Calculated properties

ZnIn2SiO4 (C2/m) by GAM => DOS within ~0.2 eV of E_F 0.041 states/eV per atom
PdSn4 (Ccce) by WC (remark: doubtful) => DOS within ~0.2 eV of E_F 0.422 states/eV per atom
IrSi2 (Fm-3m) by HSE => DOS within ~0.2 eV of E_F 0.281 states/eV per atom, mean carrier speed at the Fermi energy 10.27 10⁵ m/s
TaHfSeTe3 (Pm), -1% biaxial strain in the (001) plane by rVV10 => DOS within ~0.2 eV of E_F 0.492 states/eV per atom, strain energy per atom 1.751 meV atom⁻¹, mean biaxial stress (tension positive) -1.040 GPa
Al3Y2Si2 (C2/m), -1.2% biaxial strain in the (100) plane by GGA-PBEsol => DOS within ~0.2 eV of E_F 0.296 states/eV per atom, strain energy per atom 3.832 meV atom⁻¹, mean biaxial stress (tension positive) -2.724 GPa
RhCu2F6 (R-3) by r2SCAN+D3(BJ) => DOS within ~0.2 eV of E_F 0.854 states/eV per atom, spin polarization around the Fermi energy -100 %, maximum local spin moment 0.416 Bohr magnetons
Sc2C (P-3m1), -0.75% biaxial strain in the (0001) plane by HSE => DOS within ~0.2 eV of E_F 0.517 states/eV per atom, mean carrier speed at the Fermi energy 2.734 10⁵ m/s, strain energy per atom 1.672 meV atom⁻¹, mean biaxial stress (tension positive) -2.039 GPa
Ni4Co3Fe (Immm) by r²SCAN => DOS within ~0.2 eV of E_F 0.788 states/eV per atom, spin polarization around the Fermi energy -65.60 %, maximum local spin moment 2.942 Bohr magnetons
Sc6HfZrO2 (Cm) by GGA-PBEsol => DOS within ~0.2 eV of E_F 1.109 states/eV per atom, Hill shear modulus 51.00 GPa, E_Hill 129.3 GPa, Hill-averaged Poisson ratio 0.267, polycrystalline longitudinal sound velocity 5.571 km/s, S-wave velocity of the polycrystalline material 3.140 km/s
MoCrAs2 (Pmc21), at 4 GPa by GGA-PBEsol => DOS within ~0.2 eV of E_F 0.808 states/eV per atom
HgAsSb (P4/nmm) by WC => DOS within ~0.2 eV of E_F 0.374 states/eV per atom
TiPd (P4/nmm), on the lattice of TiAu by MS2 => DOS within ~0.2 eV of E_F 1.184 states/eV per atom, mean carrier speed at the Fermi energy 2.509 10⁵ m/s
L12 GaFe3, spins parallel by PBEsol+SOC => DOS within ~0.2 eV of E_F 0.559 states/eV per atom, maximum local spin moment 2.305 Bohr magnetons, highest atom-resolved orbital moment m_L in absolute value 0.061 Bohr magnetons; vs experimental value: GaFe3 (Fm-3m): ordered moment = 2.5 μB (for Fe)
Zn4NbTi (F-43m) by PBEsol+SOC => DOS within ~0.2 eV of E_F 1.126 states/eV per atom
WB4 (Immm), +2.25% shear strain between [100] and [010] by DFT-LDA => DOS within ~0.2 eV of E_F 0.094 states/eV per atom
Sn2Hg3Se5 (I4/mmm), on the lattice of Pb3Sn2Se5 by GGA-PBEsol => DOS within ~0.2 eV of E_F 0.313 states/eV per atom
TaCs2Cl6 (P-3m1) by GGA-PBEsol => DOS within ~0.2 eV of E_F 1.100 states/eV per atom
CuV2 (Fmmm) by r²SCAN => DOS within ~0.2 eV of E_F 0.757 states/eV per atom, mean carrier speed at the Fermi energy 3.557 10⁵ m/s
Fe2PbF6 (P-31m) by WC => DOS within ~0.2 eV of E_F 0.919 states/eV per atom, spin polarization around the Fermi energy -100 %, maximum local spin moment 3.662 Bohr magnetons
PdCo (Pmma), +1.5% biaxial strain in the (001) plane by DFT-LDA => DOS within ~0.2 eV of E_F 1.161 states/eV per atom, mean carrier speed at the Fermi energy 2.570 10⁵ m/s, spin polarization around the Fermi energy -76.76 %, maximum local spin moment 1.839 Bohr magnetons, strain energy per atom 6.959 meV atom⁻¹, mean biaxial stress (tension positive) 5.538 GPa; vs experimental value: unstrained PdCo (phase not stated): ordered moment = 1.97 μB (for Co, neutron diffraction)
PSeO (I4/mmm) by PBEsol+D3(BJ) => DOS within ~0.2 eV of E_F 0.157 states/eV per atom
WMo2Se6 (C2/m) by r²SCAN => DOS within ~0.2 eV of E_F 0.515 states/eV per atom
W3CrC2N2 (P3m1) by GGA-PBEsol => DOS within ~0.2 eV of E_F 0.338 states/eV per atom, Hill shear modulus 266.4 GPa, E_Hill 651.2 GPa, elastic constant C11 699.0 GPa, elastic constant C12 195.6 GPa, elastic constant C13 221.2 GPa
Zn8Pt (I4/mmm), on the lattice of PtAu8 by HSE => DOS within ~0.2 eV of E_F 0.301 states/eV per atom